Simulation summary

| Crystal | Space group | Case | Method | Volume per atom [Å³/atom] | expt. |
|---|---|---|---|---|---|
| LiBeB4N5 | Pbcm, no. 57 | - | r2SCAN+rVV10 | 9.0 | - |
| Ti2NbIn | P4/mmm, no. 123 | - | r2SCAN | 18.3 | - |
| CaYNiH5 | I4mm, no. 107 | - | r2SCAN | 9.9 | - |
| K2PtCl4 | P4/mmm | - | PBE | 30.9 | volume 29.23 Å³/atom (diffraction) |
| Li3AcBi2 | P-3m1 | - | r2SCAN+rVV10 | 25.7 | - |
| Cu3TeI | Pmm2, no. 25 | - | r2SCAN+rVV10 | 22.5 | - |
| MgCu2-type LuAl2 | - | - | r2SCAN | 19.0 | - |
| NaPdP | P4/mmm, no. 123 | - | r2SCAN | 19.3 | - |
| trisilicon tetranitride (Si3N4) | Pnma, no. 62 | - | r2SCAN | 10.2 | Si3N4 (P63/m): volume 10.39 Å³/atom (200 K, diffraction) |
| SnPo | Fm-3m | - | r2SCAN+rVV10 | 33.7 | - |
| CaMg2Cd2 | P4/mbm | - | PBE | 25.1 | - |
| KNaPdTe2 | Cmc21, no. 36 | NSP calculation | r2SCAN | 32.2 | - |
| Lu2SbCl2 | P-3m1, no. 164 | - | r2SCAN+rVV10 | 26.1 | - |
| 12R-plumbous iodide | - | - | rev-vdW-DF2 | 42.5 | volume 41.84 Å³/atom (diffraction) |
| Co2NiBe3 | Cmcm, no. 63 | - | r2SCAN | 8.5 | - |
| GeSbTe2Cl | R3m, no. 160 | - | r2SCAN+rVV10 | 29.3 | - |
| MoIr | P4/mmm, no. 123 | - | r2SCAN | 14.8 | MoIr (Pmma): volume 14.64 Å³/atom (diffraction) |
| KVWO6 | Cc, no. 9 | - | r2SCAN | 14.7 | - |
| Li2CeBr4Cl2 | C2/m, no. 12 | - | r2SCAN | 28.7 | - |
| LaIr2B2 | I4/mmm | - | PBEsol | 15.2 | - |
| MgPdS2Cl2 | P-3m1, no. 164 | - | optB86b-vdW | 20.9 | - |
| Cs2AgMoCl6 | Fm-3m, no. 225 | - | HSE06 | 28.7 | - |
| HgTaS2 | Aem2, no. 39 | - | rev-vdW-DF2 | 21.9 | - |
| Tl3V5O14 | P31m, no. 157 | - | r2SCAN | 15.8 | volume 15.29 Å³/atom (296 K, diffraction) |